Ba3BPO7 in P6_3mc, hexagonal / DFT-PBEsol / theoretical band gap 3.48 eV
CoPt2Si6 in Immm, orthorhombic / SCAN / theoretical band gap 0.00 eV
AuAlF4 in Cmmm, orthorhombic / DFT-PBEsol / theoretical band gap 0.56 eV
Al3AsSb2 in P3m1, trigonal / GW (G₀W₀@PBE) / theoretical band gap 0.92 eV
zinc-blende ZnTe, biaxially strained by +1% in the (001) plane, cell otherwise fixed / GW (G₀W₀@PBE) / theoretical band gap 1.81 eV [experiment: unstrained ZnTe (cubic, F-43m): band gap = 2.26 eV (300 K)]
BaTiO3 in Amm2 / GW (G₀W₀@PBEsol) / theoretical band gap 4.10 eV [experiment: BaTiO3 (phase not stated): band gap = 3.41 eV (polycrystal, thermal gap extrapolated to 0 K from high-temperature redox enthalpies, high-temperature equilibrium conductivity)]
KMgScN2 in P-4m2, +1.6% uniaxial strain along [001] / PBE0+D3(BJ)-ATM / theoretical band gap 3.14 eV
InSbS3, sheet, lattice parameters set to InSbSe3 values / GLLB-SC / theoretical band gap 1.45 eV
GaAlN2 in P3m1, -0.5% biaxial strain in the (0001) plane / DFT-PBE / theoretical band gap 2.47 eV
hafnium zirconate in P2_1, monoclinic, +2.4% (010) biaxial strain / DFT-PBEsol / theoretical band gap 3.76 eV
sulvanite copper tantalum telluride / hybrid DFT (HSE06) / theoretical band gap 1.95 eV
4H-carborundum, +1.6% (0001) biaxial strain / rSCAN / theoretical band gap 2.54 eV [experiment: unstrained SiC (4H, P63mc): band gap = 3.26 eV (300 K)]
Sr2RuSnO6 in I4/m, +0.5% uniaxial strain along [001] / DFT-PBEsol / theoretical band gap 0.00 eV
AgTl in P4/mmm, tetragonal / DFT (r2SCAN) (remark: doubtful: it relaxed to a cell whose proportions differ from the given one's by over 8%) / theoretical band gap 0.00 eV
Fe3Ni2 in P4/mmm, tetragonal, biaxially strained by +2.4% in the (001) plane, cell otherwise fixed / DFT-PBE / theoretical band gap 0.00 eV
Pb2ZrTiO6 in R3m, +1% biaxial strain in the (0001) plane / HSE03 / theoretical band gap 3.90 eV
monoclinic BaBiO3 in C2/m, +1.12% shear strain between [100] and [010] / PBE+D4 / theoretical band gap 0.00 eV
MgO in F-43m, on the lattice of ZnO / hybrid DFT (HSE06) / theoretical band gap 5.32 eV [experiment: unstrained MgO (Fm-3m): band gap = 7.6 eV]
Ge2CO2 in I-4m2, tetragonal / DFT (LDA) / theoretical band gap 1.31 eV
platinum(IV) selenide, sheet / DFT-PBEsol / theoretical band gap 1.38 eV
sodium iodide in Fm-3m, cubic / GW (G₀W₀@PBE) / theoretical band gap 5.60 eV [experiment: band gap = 5.8 eV]
w-BN in P63mc, -1% biaxial strain in the (10-10) plane / HSE06@PBE / theoretical band gap 6.52 eV [experiment: unstrained BN (phase not stated): band gap = 5.9 eV (298 K)]
Sr4Cl5F3 in P-43m, cubic, lattice parameters set to Ca4Cl5F3 values / HSE06@PBE / theoretical band gap 6.92 eV
Hf2ZrSiO8 in Cm, monoclinic / HSE06@PBE / theoretical band gap 5.53 eV
iron(III) chloride in Pm-3m, cubic, under an applied pressure of 4 GPa / DFT-PBEsol / theoretical band gap 0.56 eV
FePtNi2 in Pmm2 / optB86b-vdW / theoretical band gap 0.00 eV
TiMo3C4 in C2/m, -0.5% biaxial strain in the (001) plane / DFT-PBE / theoretical band gap 0.00 eV
Sc2Ge3S6 in R3m, rhombohedral / rev-vdW-DF2 / theoretical band gap 0.00 eV
tetradymite-type Sb2SeTe2 in R-3m, rhombohedral, +1% (0001) biaxial strain / hybrid DFT (HSE06) (remark: doubtful: the step to a band edge, which was taken from another method's bands, may not hold here) / theoretical band gap 0.00 eV [experiment: unstrained Sb2SeTe2 (R-3m): band gap = 0.34 eV (296 K, optical transmission)]
PbSrHf2O6 in Fm-3m / PBEsol0 / theoretical band gap 5.22 eV
SnGeO2 in P4mm / GW (G₀W₀@PBE) / theoretical band gap 0.95 eV
PbSiGe2 in Pmm2, orthorhombic, under uniaxial strain of -1.6% in the [100] direction / DFT-PBE / theoretical band gap 0.00 eV